Calculated properties

GW (G₀W₀@PBE) predicts that Cu2 Ga1 In1 O4 (P-3m1, #164) has a calculated smallest valence-to-conduction band gap at the same k-point of 2.241 eV.
rev-vdW-DF2 gives WMo3Se2Te6 (P3m1) a calculated smallest valence-to-conduction band gap at the same k-point of 0.730 eV.
HSE06@PBE predicts that Pb4Sn3Te7 (C2/m) (+3% uniaxial strain along [100], other dimensions held) has a calculated smallest valence-to-conduction band gap at the same k-point of 0.675 eV.
HSE gives Ga1 N3 Sc2 (P-3m1, #164) (+1% biaxial strain in the (0001) plane) a calculated smallest valence-to-conduction band gap at the same k-point of 3.252 eV.
HSE06@PBE gives Ge4 S1 Se2 Te1 (Pm, #6) a calculated smallest valence-to-conduction band gap at the same k-point of 0.893 eV.
Experimentally, unstrained InP (F-43m) has a band gap of 1.35 eV (300 K). GGA-PBE predicts that zinc-blende InP (F-43m) (-4.5% biaxial strain in the (001) plane, other dimensions held) has a calculated smallest valence-to-conduction band gap at the same k-point of 0.838 eV.
In experiments on SiO2 (P42/mnm), the optical gap is 8.75 eV (single crystal, 290 K, optical absorption threshold). r²SCAN predicts that fluorite-type silicon dioxide has a calculated smallest valence-to-conduction band gap at the same k-point of 2.642 eV.
DFT-LDA gives ordered MoS0.25Se1.75 (Cm, #8) (+0.8% uniaxial strain along [010]) a calculated smallest valence-to-conduction band gap at the same k-point of 1.141 eV.
HSE predicts that LuSc2N3 (Immm) has a calculated smallest valence-to-conduction band gap at the same k-point of 1.736 eV.
DFT-LDA predicts that S8 Sn3 Ti1 (R-3m, #166) (+1% uniaxial strain along [1-100]) has a calculated smallest valence-to-conduction band gap at the same k-point of 0.424 eV.
HSE06@PBE gives LiHF2 (R-3m) a calculated smallest valence-to-conduction band gap at the same k-point of 10.28 eV.
DFT-LDA gives Ca2 Hf1 O6 Zr1 (P4/mmm, #123) a calculated smallest valence-to-conduction band gap at the same k-point of 3.654 eV.
HSE06@PBE predicts that In3Al2BP6 (Cm) has a calculated smallest valence-to-conduction band gap at the same k-point of 1.295 eV.
GGA-PBEsol gives ordered AlP0.5As0.5 (R3m, #160) (+1% biaxial strain in the (0001) plane, other dimensions held) a calculated smallest valence-to-conduction band gap at the same k-point of 2.033 eV.
GW (G₀W₀@LDA) gives indium monoiodide (InI) (Cmcm, #63) a calculated smallest valence-to-conduction band gap at the same k-point of 2.065 eV.
DFT-LDA gives Ge7Si5 (Cm) (-3.6% biaxial strain in the (001) plane) (remark: doubtful: the gap is so narrow that the bands may be crossed or inverted) a calculated smallest valence-to-conduction band gap at the same k-point of 0.260 eV.
MS2 predicts that ordered Sn0.5Ge0.5Se2 (I-4, #82) (+1.5% biaxial strain in the (001) plane) has a calculated smallest valence-to-conduction band gap at the same k-point of 1.936 eV.
LAK predicts that La1 O6 Pb2 V1 (Pmm2, #25) has a calculated smallest valence-to-conduction band gap at the same k-point of 1.687 eV.
HSE predicts that InAlPAs (Pmm2) has a calculated smallest valence-to-conduction band gap at the same k-point of 1.919 eV.
HSE predicts that a nanosheet of ordered W0.5Mo0.5O3 has a calculated smallest valence-to-conduction band gap at the same k-point of 3.434 eV.
HSE06@PBE gives S5 Se1 Zn6 (P3m1, #156) a calculated smallest valence-to-conduction band gap at the same k-point of 2.733 eV.
r²SCAN predicts that In1 N5 Sc3 Y1 (Imm2, #44) (at 10 GPa) has a calculated smallest valence-to-conduction band gap at the same k-point of 1.215 eV.
GGA-PBE predicts that a nanosheet of Bi1 Sb1 Se1 Te2 (+4.5% uniaxial strain in its plane, at right angles to a shortest lattice vector, other dimensions held) has a calculated smallest valence-to-conduction band gap at the same k-point of 0.742 eV.
GGA-PBE gives Nb1 O5 Ta1 (Pm, #6) a calculated smallest valence-to-conduction band gap at the same k-point of 2.182 eV.